Calculated properties

Calculations on the magnesium mercury zinc selenide MgHg2ZnSe4 in R3m with PET-OMAD-S (machine-learned potential) (remark: without LO-TO splitting) yield a highest zone-center phonon frequency of 290 cm⁻¹.
With r²SCAN, we obtain for the rubidium lithium scandium fluoride Rb2LiScF6 in Fm-3m (remark: without LO-TO splitting) a highest zone-center phonon frequency of 497 cm⁻¹.
Calculations on cristobalite-type BPO4 in I-4 (8 GPa) with GGA-PBEsol (remark: without LO-TO splitting) yield a highest zone-center phonon frequency of 1084 cm⁻¹.
Calculations on Ta2W2Mo intermetallic in I4mm with EAM (force field) (remark: without LO-TO splitting) yield a highest zone-center phonon frequency of 202 cm⁻¹.
With GGA-PBEsol, we obtain for the copper mercury gallium selenide CuHg2GaSe4 in I-4 (remark: without LO-TO splitting) a highest zone-center phonon frequency of 238 cm⁻¹.
With GGA-PBEsol, we obtain for RhPt3Zn4 intermetallic in P4/mmm (under +1.5% shear between [100] and [001]) (remark: without LO-TO splitting) a highest zone-center phonon frequency of 238 cm⁻¹.
Calculations on the rubidium gallium hydride Rb3GaH6 in Fm-3m with r²SCAN (remark: without LO-TO splitting) yield a highest zone-center phonon frequency of 1549 cm⁻¹.
Calculations on WV3Si3Ge in Pm with PET-OMat-S (machine-learned potential) (remark: without LO-TO splitting) yield a highest zone-center phonon frequency of 414 cm⁻¹.
With rVV10, we obtain for Ca2Ga2S5 in P-3m1 (remark: without LO-TO splitting) a highest zone-center phonon frequency of 444 cm⁻¹.
Calculations on Sn3S2Se2Te2 in P3m1 with rVV10 (remark: without LO-TO splitting) yield a highest zone-center phonon frequency of 266 cm⁻¹.
Calculations on the sodium radium phosphide Na4RaP2 in R-3m (-2% [1-100] uniaxial strain) with GGA-PBEsol (remark: without LO-TO splitting) yield a highest zone-center phonon frequency of 250 cm⁻¹.
Calculations on Rb2Na2STe in P4mm with PET-OMat-S (machine-learned potential) (remark: without LO-TO splitting) yield a highest zone-center phonon frequency of 194 cm⁻¹.
Calculations on RhPdAg4 intermetallic in Pmmm with SevenNet-0 (machine-learned potential) (remark: without LO-TO splitting) yield a highest zone-center phonon frequency of 181 cm⁻¹.
With r²SCAN, we obtain for SnPbGe3Si3 in Pm (biaxially strained by +1% in the (001) plane) (remark: without LO-TO splitting) a highest zone-center phonon frequency of 386 cm⁻¹.
With r²SCAN, we obtain for AlInF4 in C2/c (remark: without LO-TO splitting) a highest zone-center phonon frequency of 633 cm⁻¹.
Calculations on CsK2AsO4 in I-42m with r2SCAN+D4 (remark: without LO-TO splitting) yield a highest zone-center phonon frequency of 792 cm⁻¹.
Calculations on SrScAu2Ga2 in P-3m1 (on the lattice of SrYAu2Ga2) with r²SCAN (remark: without LO-TO splitting) yield a highest zone-center phonon frequency of 200 cm⁻¹.
With GGA-PBEsol, we obtain for TiNi2Sn in Fm-3m (remark: without LO-TO splitting) a highest zone-center phonon frequency of 216 cm⁻¹.
Calculations on BaZrSb2O8 in P-3m1 with SevenNet-l3i5 (machine-learned potential) (remark: without LO-TO splitting) yield a highest zone-center phonon frequency of 879 cm⁻¹.
With GFN1-xTB (tight binding), we obtain for Ag9Pt intermetallic in P4/mmm (remark: without LO-TO splitting) a highest zone-center phonon frequency of 162 cm⁻¹.
With GGA-PBEsol, we obtain for Ca3As2P in P-62m (-0.75% [0001] uniaxial strain) (remark: without LO-TO splitting) a highest zone-center phonon frequency of 396 cm⁻¹.
With GGA-PBEsol, we obtain for Ga2SbBi in I-42d (on the lattice of Al2SbBi) (remark: without LO-TO splitting) a highest zone-center phonon frequency of 203 cm⁻¹.
Calculations on NbMoPtAl5 intermetallic in Pmm2 with GGA-PBEsol (remark: without LO-TO splitting) yield a highest zone-center phonon frequency of 384 cm⁻¹.
With r²SCAN, we obtain for CrAu3 intermetallic in Pm-3m (remark: without LO-TO splitting) a highest zone-center phonon frequency of 177 cm⁻¹.
With r²SCAN, we obtain for Pd5Sn in C2/m (remark: without LO-TO splitting) a highest zone-center phonon frequency of 211 cm⁻¹.
In experiments on unstrained LiO (P63/mmc), the highest zone-centre phonon is 790 cm⁻¹ (powder, Raman). Calculations on the lithium oxide LiO in P42/mnm (-0.8% [100] uniaxial strain) with r²SCAN (remark: without LO-TO splitting) yield a highest zone-center phonon frequency of 876 cm⁻¹.
With SevenNet-0 (machine-learned potential), we obtain for Ag2CuAsSe4 in I-4 (remark: without LO-TO splitting) a highest zone-center phonon frequency of 204 cm⁻¹.
With SevenNet-l3i5 (machine-learned potential), we obtain for the sodium yttrium silver selenide NaY2AgSe4 in P2/m (-1% [010] uniaxial strain) (remark: without LO-TO splitting) a highest zone-center phonon frequency of 211 cm⁻¹.
With GGA-PBEsol, we obtain for Ba2SnOS3 in Immm (remark: without LO-TO splitting) a highest zone-center phonon frequency of 499 cm⁻¹.
Experimentally, unstrained HfSiO4 (I41/amd) has a highest zone-centre phonon of 1018 cm⁻¹ (Raman spectroscopy). With r²SCAN, we obtain for hafnon (HfSiO4) (biaxially strained by +2% in the (100) plane) (remark: without LO-TO splitting) a highest zone-center phonon frequency of 986 cm⁻¹.
Calculations on HfPb2O6 in P-31m with GGA-PBEsol (remark: without LO-TO splitting) yield a highest zone-center phonon frequency of 653 cm⁻¹.
With HSE, we obtain for TaZn3 intermetallic in P4/mmm (remark: without LO-TO splitting) a highest zone-center phonon frequency of 203 cm⁻¹.